DFT results

BaNiSTe (space group Pmm2, no. 25) (at 4 GPa) was studied in PBEsol, where its calculated band gap equals 0.00 eV.
La6ZnInC2 (space group P4/mmm) was studied in SevenNet-l3i5 (machine-learned potential), where its formation energy equals -0.27 eV/atom.
Pd₆GeSi₂ (space group P-6, no. 174) (-3% biaxial strain in the (0001) plane) was studied in PBE+D2 (remark: doubtful: the k-mesh, or the interpolation on it, may be too coarse), where its density of states within about 0.2 eV of the Fermi level equals 0.238 states/eV per atom.
Within r2SCAN, a sheet of WMoReS6 (+2.4% uniaxial strain in its plane, at right angles to a shortest lattice vector) is found to have a transverse strain in the plane of -0.695 %.
Within PBE+D3(BJ), LaVN₂Br₂ (space group Pmm2, no. 25) is found to have a formation energy of -1.11 eV/atom.
Within PBE, Sm₄Cr₅Fe₃ (space group P6₃/mmc, no. 194) is found to have a volume of 17.6 Å³/atom.
Within PBEsol, PbSn₉ (space group C2, no. 5) (at 1 GPa) is found to have a volume of 26.8 Å³/atom.
Ti3PtSi4 (space group Pm) (-4.5% uniaxial strain along [001], other dimensions held) was studied in RPBE, where its density of states within about 0.2 eV of the Fermi level equals 0.609 states/eV per atom.
Within MACE-MPA-0 (machine-learned potential), ordered Si₀.₇₅Ge₀.₂₅ (space group P-4m2, no. 115) is found to have a volume of 21.1 Å³/atom.
Within LDA, YSc2In3N6 (space group Cm) (remark: doubtful: it includes the strain energy of another functional's geometry) is found to have a formation energy of -1.15 eV/atom.
Within SevenNet-l3i5+D3(BJ) (machine-learned potential), HfSn₃S₂Se₆ (space group P3m1, no. 156) (+1.6% biaxial strain in the (0001) plane) is found to have a volume of 25.2 Å³/atom.
Sc₂PCl₃ (space group P4/mmm, no. 123) was studied in PBEsol, where its volume equals 21.9 Å³/atom.
ScCu2InO4 (space group C2/m) was studied in PBEsol, where its electron effective mass equals 0.51 m_e.
AgGaSeTe (space group Cc, no. 9) (-1.2% biaxial strain in the (001) plane) was studied in PBE, where its electron effective mass equals 0.05 m_e.
Within PBEsol, RuNiSi₄ (space group P4/mmm, no. 123) is found to have a density of states within about 0.2 eV of the Fermi level of 0.352 states/eV per atom.
Within MACE-MPA-0+D3(BJ) (machine-learned potential), ordered InTe₀.₂₅Se₀.₅S₀.₂₅ (space group P3m1, no. 156) (remark: without LO-TO splitting) is found to have a highest zone-center phonon of 251 cm-1.
Within LDA, NbPt₃S₆Se₂ (space group P2/m, no. 10) (at 8 GPa) is found to have a calculated band gap of 0.00 eV.
TaW₂N₃ (space group P-6m2, no. 187) was studied in LAK, where its density of states within about 0.2 eV of the Fermi level equals 0.397 states/eV per atom.
cubic perovskite RbCdCl₃ (on the lattice of CsCdCl3) was studied in GW (G0W0@LDA), where its calculated smallest direct gap equals 4.296 eV.
Within LDA, ordered Ga₀.₂₅Al₀.₇₅P₀.₇₅As₀.₂₅ (space group R3m, no. 160) is found to have a hole mass (harmonic mean over directions) of 0.289 m_e.
Within PET-MAD-S 1.6 (machine-learned potential), HfSi₃C₂Ge₂ (space group Cm, no. 8) is found to have a lowest optical phonon at the zone centre (negative if imaginary) of 81.59 cm⁻¹.
A 2D form of PbS was studied in PBE (remark: doubtful), where its ionization potential equals 6.86 eV.
Within LDA, AlGaB2N4 (space group Amm2) (+1% uniaxial strain along [001]) is found to have a calculated band gap of 2.98 eV.
rock-salt ScSe (space group Fm-3m, no. 225) was studied in SCAN, where its density of states within about 0.2 eV of the Fermi level equals 0.610 states/eV per atom and its mean Fermi velocity equals 6.594 10⁵ m/s.
Within PBE+D3(BJ), ordered AlSe₀.₅S₀.₅ (space group R3m, no. 160) (+1.2% biaxial strain in the (0001) plane) is found to have a volume of 23.3 Å³/atom.
Within r2SCAN+D3(BJ), ordered MoS₀.₂₅Se₀.₂₅Te₁.₅ (space group Pm, no. 6) (-1% uniaxial strain along [010]) is found to have a lattice constant a of 6.001 Å, a lattice constant b of 3.422 Å, a lattice constant c of 13.77 Å, a density of 7.404 g/cm³, a mean distance to the nearest neighbour of 2.624 Å and a shortest distance from Mo to its first shell of neighbours of 2.434 Å.
H2InFeO4 (space group Pm) was studied in LDA (remark: doubtful), where its hole mass (harmonic mean over directions) equals 3.258 m_e.
LaYAl₂O₆ (space group R32, no. 155) (-2% biaxial strain in the (10-10) plane) was studied in PBEsol (remark: doubtful: the cells may differ in a second way, such as a distortion that only some of them made, so their differences needn't come from the stated change), where its shortest distance from Y to its first shell of neighbours equals 2.285 Å and its longest distance from Y to its first shell of neighbours equals 2.309 Å.
Within LDA, CoNiAl₄ (space group R-3m, no. 166) is found to have a formation energy of -0.42 eV/atom.
Within PBE+D3(BJ), beta-BiI (space group C2/m, no. 12) is found to have a calculated band gap of 0.59 eV. In experiments on it, the band gap is 0.14 eV (ARPES on cleaved).
Within LDA, Li₂CuO₂ (space group C2/c, no. 15) (remark: doubtful) is found to have a magnetic moment of 0.07 μB/atom. In experiments on Li2CuO2 (Immm), the saturation moment per atom is 0.198 μB (single crystal, in a saturating field, 1.45 K, pulsed-field magnetization to 60 T).
Within PBE, ordered Hf₀.₂Zr₀.₈N (space group R-3m, no. 166) (+1% biaxial strain in the (0001) plane) is found to have a lattice constant a of 3.274 Å, a lattice constant c of 39.37 Å, a density of 8.361 g/cm³, a mean distance to the nearest neighbour of 2.289 Å, a shortest distance from Zr to its first shell of neighbours of 2.297 Å and a longest distance from Zr to its first shell of neighbours of 2.337 Å.